Calculated properties

| Compound | Space group | Functional | K$_{0}$ [GPa] | expt. |
|---|---|---|---|---|
| HfZrMo2O8 | Pmmm | PET-OMat-S (machine-learned potential) | 251 | - |
| ordered IrGe$_{0.25}$Si$_{0.75}$ | Pm, monoclinic | PET-OMat-S (machine-learned potential) | 198 | - |
| InP | - | PBE | 59 | bulk modulus 71 GPa (cubic) |
| HfTa$_{2}$NbN$_{4}$ | P2/m, monoclinic | MACE-MPA-0 (machine-learned potential) | 320 | - |
| HfRhSi | P-62m | SevenNet-0 (machine-learned potential) | 181 | - |
| fcc Co | - | PBEsol | 239 | bulk modulus 182 GPa (300 K) |
| L12-ordered Fe$_{3}$Pd | - | SevenNet-l3i5 (machine-learned potential) | 143 | - |
| Li$_{3}$Nb$_{2}$Ir$_{3}$B | R3m, rhombohedral | PET-OMat-S (machine-learned potential) | 175 | - |
| zinc-blende MgSe | F-43m | MACE-MPA-0 (machine-learned potential) | 50 | MgSe (Fm-3m): bulk modulus 62.8 GPa (powder, energy-dispersive X-ray diffraction under pressure) |
| LiCo$_{2}$Sn | Fm-3m, cubic | MACE-MPA-0 (machine-learned potential) | 103 | - |
| MgBeSe2 | P63mc | PET-MAD-S 1.6 (machine-learned potential) | 54 | - |
| Zn2SeTe | P3m1 | vdW-DF-C09 | 65 | - |
| LaNdB$_{4}$C$_{4}$ | P4/m, tetragonal | MACE-MPA-0 (machine-learned potential) | 199 | - |
| Au | Fm-3m | PBEsol | 173 | bulk modulus 173 GPa (fcc) |
| AlGa4As5 | I-4 | PBEsol | 70 | - |
| MoCrS$_{6}$ | Fm-3m, cubic | PET-OMat-S (machine-learned potential) | 77 | - |
| AuCuSn2 | P-3m1 | PBE | 76 | - |
| Mg$_{2}$CdAsCl$_{3}$ | P4/mmm, tetragonal | PET-OMAD-S (machine-learned potential) | 54 | - |
| ordered AlTe$_{0.5}$Se$_{0.5}$ | R3m, rhombohedral | PET-OMat-S+D3(BJ) (machine-learned potential) | 27 | - |
| SrZnSi$_{2}$O$_{6}$ | C2/c, monoclinic | rigid-ion Morse (force field) | 110 | - |
| NaAgClBr | R3m, rhombohedral | RPBE | 22 | - |
| In3PAsSb | Imm2 | MACE-MPA-0 (machine-learned potential) | 51 | - |
| Cs2Sn2Cl5Br | Cmmm | PET-OMAD-S (machine-learned potential) | 24 | - |
| MoRuSi | F-43m | PBEsol | 230 | - |
| 3R-WS$_{2}$ | - | vdW-DF-cx | 62 | WS2 (P63/mmc): bulk modulus 61 GPa |
| PdZnAl | F-43m, cubic | PBEsol | 112 | - |
| GaAlNP | P3m1, trigonal | LDA | 122 | - |
| Ba$_{2}$LaTaO$_{6}$ | C2/m, monoclinic | MACE-MPA-0 (machine-learned potential) | 124 | - |
| Al2AgCuCl8 | P-4 | SevenNet-l3i5 (machine-learned potential) | 8 | - |
| ZrLi | Pm-3m, cubic | MACE-MPA-0 (machine-learned potential) | 49 | - |
| ordered Cd$_{0.5}$Hg$_{0.5}$S$_{0.75}$Te$_{0.25}$ | P3m1, trigonal | PBE+D3 | 50 | - |
| bct Sn | I4/mmm, tetragonal | PBE | 46 | bulk modulus 56.65 GPa (body-centered tetragonal, high-pressure phase, extrapolated to zero pressure, diamond anvil XRD) |